First-principles data

When cuprite (Cu2O) is calculated with GW (G₀W₀@PBE), the calculated E_g is 1.21 eV. As measured, Cu2O (Pn-3m) has a band gap of 2.17 eV (cuprite).
We ran PET-OMAD-S (machine-learned potential) on beta-F2Pb ((001) plane strained biaxially by +1.2%) and found that its volume is 17.3 Å3/atom. Measurements on unstrained F2Pb (Fm-3m) find a volume of 17.46 Å³/atom (diffraction).
When CdZnO2 in P4/mmm is calculated with DFT-PBE (remark: doubtful), the mean density of states in a window of roughly ±0.2 eV centred on E_F is 0.044 states/eV per atom.
We ran DFT-PBE on La2LuO6Sc in Cm and found that its mean distance between the scandium site and the 4 closest atoms is 2.109 Å.
When Ge2NbTi in Amm2 ((100) plane strained biaxially by -0.75%) is calculated with r2SCAN+SOC, the Fermi-level density of states is 0.377 states/eV per atom and the mean carrier speed at the Fermi energy is 6.757 10⁵ m/s.
We ran DFT-r2SCAN on SrPbTi2O6 in I-42m (+3% uniaxial strain along [001]) and found that its strain energy per atom is 7.479 meV atom⁻¹ and its σ (uniaxial, tension positive) is 6.381 GPa.
When Cd3Y in Fm-3m (under an applied pressure of 3 GPa) is calculated with DFT-r2SCAN, the volume is 21.7 Å3/atom. In the lab, Cd3Y (Fm-3m) at ambient pressure shows a volume of 25.45 Å³/atom (diffraction).
When CuFe in P-6m2 ((10-10) plane strained biaxially by -1%) is calculated with DFT-PBEsol, the mean density of states in a window of roughly ±0.2 eV centred on E_F is 0.783 states/eV per atom, the mean carrier speed at the Fermi energy is 3.833 10⁵ m/s, the spin polarization near the Fermi level is -32.13 %, the maximum site-projected spin moment is 2.262 μ_B, the strain energy per atom is 1.242 meV atom⁻¹ and the average in-plane normal stress (+ tensile, − compressive) is -1.961 GPa. In the lab, unstrained Fe0.5Cu0.5 (alloy, Fm-3m) shows an ordered moment of 2.35 μB (for Fe, low-temperature saturation magnetization).
We ran HSE06@PBE on Mg4GeSiO8 in P3m1 (+3% biaxial strain in the (0001) plane) and found that its calculated lowest direct bandgap is 5.384 eV.
We ran DFT (LDA) on CdZnSnO4 in Imma (-4.5% uniaxial strain along [100]) and found that its strain energy per atom is 10.32 meV atom⁻¹ and its σ (uniaxial, tension positive) is -5.944 GPa.
When CdO3Sn in R32 is calculated with PBE+D3(BJ) (remark: doubtful: the gap is so narrow that the bands may be inverted), the directional harmonic mean hole mass ⟨1/m_h*⟩⁻¹ is 1.782 m₀.
We ran DFT-PBEsol on Sc2GaAlO6 in R3 and found that its calculated E_g is 4.37 eV.
We ran DFT-PBEsol on Co2CrGa in Fm-3m and found that its bulk modulus B is 229 GPa.
We ran DFT-PBE on CdN2Si in P3m1 (same cell size and shape as ZnSiN2) and found that its lowest zone-center optical phonon frequency (negative if imaginary) is 59.60 cm-1.
When B5N6Sc in P-62m is calculated with PBE+D3(BJ) (remark: doubtful), the directional harmonic mean hole mass ⟨1/m_h*⟩⁻¹ is 2.549 m₀.
We ran PET-OMat-S (machine-learned potential) on AgLi3Se2 in Cmme and found that its formation energy is -0.74 eV/atom.
When face-centered cubic Ni is calculated with DFT-PBE, the mean density of states in a window of roughly ±0.2 eV centred on E_F is 1.575 states/eV per atom, the mean carrier speed at the Fermi energy is 2.962 10⁵ m/s, the spin polarization near the Fermi level is -78.39 % and the maximum site-projected spin moment is 0.683 μ_B. Experiment gives Ni (Fm-3m) an ordered moment of 0.62 μB (for Ni, neutron scattering).
When Co3Ni2Si10 in Immm is calculated with PET-OMat-S (machine-learned potential), the bulk modulus B is 153 GPa.
When CoO4Ru2 in Fd-3m is calculated with DFT-PBEsol (remark: doubtful), the formation energy is -0.65 eV/atom.
When S3Se3Sn8Te2 in Pm (under uniaxial strain of +1.5% in the [100] direction) is calculated with HSE06@PBE, the calculated lowest direct bandgap is 0.986 eV.
We ran DFT-PBE on CoPtSi4 in R-3m and found that its formation energy is -0.45 eV/atom.
When As2S2Sc2Zr in Pmmm ((010) plane strained biaxially by -1.5%) is calculated with SevenNet-l3i5 (machine-learned potential), the volume is 21.1 Å3/atom.
When C2SiTi in P3m1 (same cell size and shape as ZrSiC2) is calculated with DFT-HSE06, the calculated lowest direct bandgap is 1.748 eV.
We ran SevenNet-l3i5 (machine-learned potential) on Al3Zn in Pm-3m and found that its volume is 16.2 Å3/atom.